* YLuO$_3$ in P3m1, no. 156, +2.4% uniaxial strain along [0001]: r²SCAN strain energy 3.099 meV atom⁻¹, σ$_{uniaxial}$ (tensile > 0) 3.344 GPa
* Zn6S5Se in P3m1, +0.75% biaxial strain in the (0001) plane: GGA-PBEsol average electron effective mass 0.15 m_e
* Sr2ScNbO6 in I4/m, +1.5% uniaxial strain along [100]: GGA-PBEsol computed VBM–CBM gap 2.99 eV
* ordered WGe$_{0.5}$Si$_{1.5}$ in Pm, no. 6: GGA-PBEsol atomic volume 13.8 A^3/atom
* HfPbSi$_2$O$_8$ in Pmmm, no. 47: GGA-PBE formation energy per atom -2.07 eV atom⁻¹
* orthorhombic barium titanium oxide: GGA-PBEsol formation energy per atom -3.22 eV atom⁻¹; vs measured: BaTiO3 (P4mm): formation enthalpy -397.6 kcal/mol (298 K)
* InGa2AlAs4 in R3m, -2% uniaxial strain along [0001]: PBE+D4 strain energy 3.584 meV atom⁻¹, σ$_{uniaxial}$ (tensile > 0) -2.348 GPa
* TiSn$_4$S$_9$Se in P3m1, no. 156: GGA-PBE (remark: doubtful: the gap is so narrow that the bands may be crossed or inverted) computed VBM–CBM gap 0.14 eV
* Cd3Zn2S3Se2 in Cm, +0.75% uniaxial strain along [001]: Stillinger-Weber (force field) strain energy 0.428 meV atom⁻¹, σ$_{uniaxial}$ (tensile > 0) 0.757 GPa
* GdCo$_6$Ge$_6$ in Cmcm, no. 63: PBE+U atomic volume 13.7 A^3/atom
* ordered Hf$_{0.25}$Ti$_{0.75}$Si in Pmmm, no. 47, +2% uniaxial strain along [010]: GGA-PBEsol a 3.654 Å, b-axis length 4.319 Å, length of lattice vector c 7.585 Å, mass per unit volume 6.027 g/cm3, average nearest-neighbour interatomic distance 2.614 Å, minimum first-shell coordination distance d$_{min}$ of Si 2.582 Å
* ordered In$_{0.5}$Al$_{0.5}$N in P3m1, no. 156, -1% biaxial strain in the (10-10) plane: LDA computed VBM–CBM gap 1.20 eV; vs measured: In0.5Al0.5N (alloy, wurtzite, P63mc): optical gap 2.56 eV (film, sputtered on sapphire, degenerate n-type 10^20-10^21 cm-3, Burstein-Moss shifted)
* Co$_2$PtNi$_2$ in R3m, no. 160, +1.2% biaxial strain in the (0001) plane: GGA-PBEsol magnetization M 0.99 μB/atom
* monoclinic InSe in C2/m: GW (G0W0@PBE) computed VBM–CBM gap 1.03 eV; vs measured: InSe (phase not stated): band gap 1.32 eV (0 K)
* ZnCl$_2$ (zinc dichloride), sheet, +2% biaxial strain in its plane: revPBE+D3(BJ) lowest zone-center optical phonon frequency (negative if imaginary) 116.6 cm-1
* Ni$_2$Co$_3$Al$_5$ in P$\bar{6}$m2, no. 187: GGA-PBE mass per unit volume 5.355 g/cm3, average nearest-neighbour interatomic distance 2.532 Å, a 2.686 Å, length of lattice vector c 21.29 Å, average of the 12 shortest interatomic distances from the Ni site 2.580 Å
* PdZnP4 in Pc: GGA-PBEsol hole conductivity effective mass (directional harmonic mean) 0.741 m_e
* MgZn$_2$Se$_3$ in Imm2, no. 44, +1.5% uniaxial strain along [001]: GLLB-SC hole conductivity effective mass (directional harmonic mean) 0.381 m_e
* Mg2STe in R3m: PET-OMAD-S (machine-learned potential) second-order elastic constant C$_{44}$ 10.15 GPa, ν$_{VRH}$ 0.358, polycrystalline P-wave velocity 4.369 km/s, aggregate shear-wave velocity V$_S$ 2.056 km/s, elastic-constant Debye temperature T$_D$ 228.2 K
* Ba$_2$BiTaO$_6$ in I4/m, no. 87: r²SCAN computed lowest direct bandgap 3.054 eV; vs measured: Ba2BiTaO6 (R-3): band gap 3.2 eV (film, 40 nm, optical absorption)
* ordered Hg$_{0.5}$Zn$_{0.5}$Br$_2$, sheet: PBE+D3(BJ) E$_{vac}$ − E$_{VBM}$ 6.92 eV
* AlB$_4$P$_5$ in R3m, no. 160: GGA-PBE mass per unit volume 2.812 g/cm3, average nearest-neighbour interatomic distance 2.003 Å, a 3.314 Å, length of lattice vector c 41.92 Å, average P-site bond length (first coordination sphere) 2.005 Å
* Mo$_6$Co$_7$ in R$\bar{3}$m, no. 166, +0.8% biaxial strain in the (0001) plane: GGA-PBEsol atomic volume 12.4 A^3/atom; vs measured: unstrained Mo6Co7 (R-3m): volume 12.90 Å³/atom (diffraction)
* Zr$_2$TiSiO$_8$ in Cmmm, no. 65: rigid-ion Morse (force field) lowest zone-center optical phonon frequency (negative if imaginary) -60.29 cm-1